hybrid DFT (HSE06) gives CsIrS2 (R-3m) a theoretical direct band gap of 2.506 eV. DD-r²SCANH predicts that tetragonal potassium lanthanum zirconium oxide (KLaZr2O6) (P4/mmm) has a theoretical direct band gap of 5.589 eV. GW (G0W0@r²SCAN) gives tetragonal MgLiBN2 (I-4m2) a theoretical direct band gap of 5.572 eV. DFT (PBEsol) predicts that orthorhombic BaClBr (Pnma) has a theoretical direct band gap of 4.840 eV. DD-r²SCANH gives rhombohedral BiAlScLiO6 (R3) (uniaxial strain ε = +3% along [1-100]) a theoretical direct band gap of 3.420 eV. DFT (PBEsol) predicts that rhombohedral magnesium aluminum tin oxide (MgAl2SnO6) (R3) (+1.5% (0001) biaxial strain) has a theoretical direct band gap of 3.134 eV. r²SCAN+rVV10 gives trigonal Sc2O2S (P-3m1) a theoretical direct band gap of 3.251 eV. DFT (r2SCAN) gives zinc-blende CuBr (under an applied pressure of 1.5 GPa) a theoretical direct band gap of 0.952 eV. Experiment gives CuBr (F-43m) at ambient pressure a band gap of 3.08 eV (direct). MGGAC predicts that orthorhombic lanthanum scandium indium nitride (LaSc2InN4) (Pmmm) has a theoretical direct band gap of 0.831 eV. hybrid DFT (HSE06) predicts that orthorhombic hafnium lead oxide (Hf3PbO8) (Immm) (under biaxial strain of -3% in the (001) plane, other dimensions fixed) has a theoretical direct band gap of 3.599 eV. TASK gives YZnAsO (P4/nmm) a theoretical direct band gap of 2.142 eV. In the lab, YZnAsO (P4/nmm) shows a band gap of 1.9 eV (optical). mTASK gives Cs2TlInI4 (P2/m) a theoretical direct band gap of 4.817 eV. SG4 predicts that trigonal lead strontium niobium oxide (Pb3SrNb2O9) (P-3m1) has a theoretical direct band gap of 2.655 eV. evGW0@r²SCAN gives wurtzite BeSe a theoretical direct band gap of 5.554 eV. Measurements on BeSe (zincblende, F-43m) find a smallest direct gap of 5.5 eV (direct gap at zone centre). PBE0 predicts that cristobalite-type GeO2 (P41212) has a theoretical direct band gap of 6.204 eV. As measured, GeO2 (rutile, P42/mnm) has a band gap of 4.68 eV (10 K, optical absorption). HSE06+D3(BJ) gives Au2BrI (P-421m) (+1% uniaxial strain along [110]) (remark: doubtful: it relaxed to a cell whose proportions differ from the given one's by over 8%) a theoretical direct band gap of 2.727 eV, an energy relative to the unstrained structure of 0.145 meV per atom and a uniaxial stress (tension positive) of 0.157 GPa. DFT (LDA) gives cubic rubidium mercury telluride (Rb2HgTe) (Fm-3m) (in the unit cell of K2HgTe) a theoretical direct band gap of 2.080 eV. hybrid DFT (HSE06) gives rhombohedral WTeO6 (R-3) a theoretical direct band gap of 3.841 eV. GLLB-SC gives rhombohedral ordered BaS0.5Te0.5 (R-3m) a theoretical direct band gap of 3.683 eV. DD-RSH-CAM gives rhombohedral cesium thallium oxide (CsTlO2) (R3m) a theoretical direct band gap of 2.862 eV. HISS gives orthorhombic Al3BPAsSb2 (Amm2) a theoretical direct band gap of 0.364 eV and a hole conductivity effective mass (directional harmonic mean) of 0.202 m0. hybrid DFT (HSE06) gives rhombohedral copper aluminum hafnium oxide (CuAlHf2O6) (R3) (under an applied pressure of 8 GPa) a theoretical direct band gap of 3.641 eV. r²SCAN+D3(BJ) gives 8H-ZnS (P63mc) (-3.6% biaxial strain in the (10-10) plane, other dimensions held) a theoretical direct band gap of 3.071 eV. In the lab, unstrained ZnS (8H, P63mc) shows a band gap of 3.83 eV. M08-SO predicts that orthorhombic TiSi3C4 (Amm2) (-2% (001) biaxial strain) has a theoretical direct band gap of 5.075 eV. WC gives tetragonal hafnium tin oxide (HfSnO4) (P-421m) a theoretical direct band gap of 2.556 eV. hybrid DFT (HSE06) gives tetragonal lead aluminum niobium oxide (Pb2AlNbO6) (I4/m) a theoretical direct band gap of 3.739 eV, a hole conductivity effective mass (directional harmonic mean) of 0.425 m0, a G_VRH of 98.51 GPa, a Hill Young's modulus EH of 251.8 GPa, a stiffness matrix element C11 of 290.1 GPa and a stiffness matrix element C12 of 138.7 GPa. DFT (PBEsol) gives delafossite AgAlO2 (R-3m) (+0.8% biaxial strain in the (0001) plane) a theoretical direct band gap of 2.833 eV. DD-RSH-CAM gives Cd4Zn4S7Se (P3m1) a theoretical direct band gap of 2.285 eV. ωB97X gives orthorhombic ordered Zn0.5Cd0.25Hg0.25S0.75Se0.25 (Amm2) (+1.5% (100) biaxial strain) a theoretical direct band gap of 5.873 eV, an energy relative to the unstrained structure of 3.117 meV per atom and an average in-plane stress (σxx + σyy)/2 (tensile > 0) of 1.786 GPa. r²SCAN0 gives orthorhombic zinc molybdenum nitride (Zn3MoN4) (Pmn21) (-1% (001) biaxial strain) a theoretical direct band gap of 4.534 eV. BLYP predicts that Sn6Se5Te (C2/m) (on the lattice of Pb6Se5Te) has a theoretical direct band gap of 0.265 eV. HISS predicts that tetragonal CuYOTe (P4/nmm) has a theoretical direct band gap of 3.043 eV, a G_VRH of 37.44 GPa, a Hill Young's modulus EH of 97.27 GPa, a stiffness matrix element C11 of 171.8 GPa, a stiffness matrix element C12 of 42.05 GPa and a stiffness matrix element C13 of 49.43 GPa.